Computed values

1. Pt2La2SiGe3 [Amm2, No. 38], -3% uniaxial deformation along [001]: DFT-PBEsol V/N 20.2 Å³ per atom
2. C7H11NO5 [P-1]: SevenNet-l3i5+D3(BJ) (machine-learned potential) V/N 8.5 Å³ per atom [measured: volume 9.05 Å³/atom (295 K, diffraction)]